Computed values

Compound & Space group & System & expt. & Functional & Remark & Work function [eV] \\
\hline
Rh2SnV(100) & No. 139 & 4.0 Å thick film & - & r²SCAN & doubtful & 4.65 \\
LiZn & - & (111) slab, around 14 angstroms thick, outermost lithium swapped out for copper & - & r²SCAN & - & 4.33 \\
Al2CoNi(110) & No. 123 & 6.1 Å thick film & - & GGA-PBE & - & 4.78 \\
Se(110) & No. 55 & 18.1 Å thick film & Se (grey, P3121): work function 5.9 eV & LDA & - & 5.16 \\
TiPtSe2Te2 & Pm & sheet, 2 layers & - & r2SCAN+D3(BJ) & doubtful & 4.37 \\
C & No. 166 & two-dimensional (2D) nanosheet, 4-layer-thick film & C (graphene monolayer, P63/mmc): work function 4.47 eV (monolayer, UPS) & rev-vdW-DF2 & doubtful & 4.44 \\
MoN2Nb(11-20) & No. 187 & 4.4 Å thick film & - & GGA-PBEsol & - & 4.08 \\
CrAu4 & I4/m & (110) surface, 13.8 Å film & - & GGA-PBE & - & 4.91 \\
TiW2(001) & No. 12 & 9.0 Å thick film & - & LDA & - & 3.52 \\
Al4Li9(110) & No. 2 & 4.3 Å thick film & - & GGA-PBEsol & - & 3.01 \\
rock-salt NiO(001) & - & 10.2 Å thick film & NiO (Fm-3m): work function 4.87 eV (Richardson constant A = 9.1e-2 A/cm2/K2, thermionic emission) & GGA-PBEsol & doubtful & 4.73 \\
ReSTe(001) & No. 216 & 5.1 Å thick film & - & r²SCAN & - & 4.88 \\
FeB4 & Pnnm & (010) surface, 7.9 Å film & - & GGA-PBE & doubtful & 5.76 \\
AlCo2Ga & - & (110) slab, thickness: approx. 8 Å & - & GGA-PBE & - & 4.84 \\
CSi3(110) & No. 44 & 9.7 Å thick film & - & LDA & - & 4.65 \\
SiTi(010) & No. 65 & 8.2 Å thick film & - & LDA & - & 3.82 \\
Cu3Sn(0001) & No. 194 & 4.3 Å thick film & - & GGA-PBEsol & - & 4.48 \\
Co2Cu3(001) & No. 71 & 18.9 Å thick film & - & LDA & - & 4.13 \\
GeSiAs2O & Cc & (010) surface, 9.5 Å film & - & GGA-PBEsol & - & 5.12 \\
As2Ta(100) & No. 12 & 4.1 Å thick film & - & GGA-PBE & - & 5.10 \\
Ge3Pd5Pt(010) & No. 38 & 11.5 Å thick film & - & GGA-PBEsol & - & 4.75 \\
ScS & - & (110) film, about 9 Å thick & - & r²SCAN & - & 2.94 \\
MnP-type PtGe & Pnma & (001) surface, 9.3 Å film & - & LDA & - & 4.84 \\
CoNi2Si6(10-10) & No. 164 & 13.0 Å thick film & - & GGA-PBE & - & 4.75 \\